{"compound": "La₈CuAl₂", "space_group": "C2/m, #12", "method": "r²SCAN", "bulk modulus B [GPa]": 36}
{"compound": "LaCo", "space_group": "P6₃/mmc, #194", "method": "r²SCAN", "bulk modulus B [GPa]": 58}
{"compound": "GaSe", "space_group": "C2/m", "method": "r2SCAN+rVV10", "bulk modulus B [GPa]": 24, "experimental value": "GaSe (P-6m2): bulk modulus 28.6 GPa (the Reuss average, which is a lower bound, from measured elastic constants)"}
{"compound": "SmPdP", "space_group": "P6₃/mmc, #194", "method": "r²SCAN", "bulk modulus B [GPa]": 120}
{"compound": "IrPd₂Al₈", "space_group": "C2/m, #12", "method": "r²SCAN", "bulk modulus B [GPa]": 129}
{"compound": "ferrous dithionate", "space_group": "P1̄, #2", "method": "r2SCAN+U", "bulk modulus B [GPa]": 34}
{"compound": "K₃Cu₈Te₂S₄", "space_group": "C2/m, #12", "method": "r²SCAN", "bulk modulus B [GPa]": 43}
{"compound": "CaNiTi₂O₆", "space_group": "C2/c, #15", "method": "r2SCAN+U", "bulk modulus B [GPa]": 61}
{"compound": "CsKPdBr₄", "space_group": "Pmmm, #47", "method": "r2SCAN+rVV10", "bulk modulus B [GPa]": 13}
{"compound": "CsPo₂O₆", "space_group": "Fd3̄m, #227", "method": "r²SCAN", "bulk modulus B [GPa]": 90}
{"compound": "ordered Mg₀.₅Zn₁.₅Al", "space_group": "C2/c, #15", "method": "r²SCAN", "bulk modulus B [GPa]": 74}
{"compound": "SrCuScTe₂S", "space_group": "Cmcm, #63", "method": "r²SCAN", "bulk modulus B [GPa]": 53}
{"compound": "HfRh₄", "space_group": "I4/m, #87", "method": "r²SCAN", "bulk modulus B [GPa]": 239}
{"compound": "K3CaHP2O8", "space_group": "C2/m", "method": "r²SCAN", "bulk modulus B [GPa]": 58}
{"compound": "morinite (NaCa₂Al₂(PO₄)₂(OH)F₄·2H₂O)", "method": "r²SCAN", "bulk modulus B [GPa]": 83}
{"compound": "Y5CSe4", "space_group": "I4/m", "method": "r²SCAN", "bulk modulus B [GPa]": 82}
{"compound": "SrIr₃Cu₂", "space_group": "P6/mmm, #191", "method": "r²SCAN", "bulk modulus B [GPa]": 170}
{"compound": "MoCoP₂", "space_group": "P6₃/mmc, #194", "method": "r²SCAN", "bulk modulus B [GPa]": 220}
{"compound": "PtSiS", "space_group": "Pca21", "method": "r²SCAN", "bulk modulus B [GPa]": 156}
{"compound": "C₆H₁₄CuN₄O₁₂", "space_group": "P1̄, #2", "method": "r2SCAN+rVV10", "bulk modulus B [GPa]": 25}
{"compound": "Sr₂TaO₃N", "space_group": "Cmcm, #63", "method": "r²SCAN", "bulk modulus B [GPa]": 139}
{"compound": "BaCoNiP2", "space_group": "I-4m2", "method": "r²SCAN", "bulk modulus B [GPa]": 83}
{"compound": "Mg₃RhAu₂In₃", "space_group": "P6̄2m, #189", "method": "r²SCAN", "bulk modulus B [GPa]": 83}
{"compound": "C10H16MnO9S", "space_group": "P21", "method": "r2SCAN+rVV10", "bulk modulus B [GPa]": 21}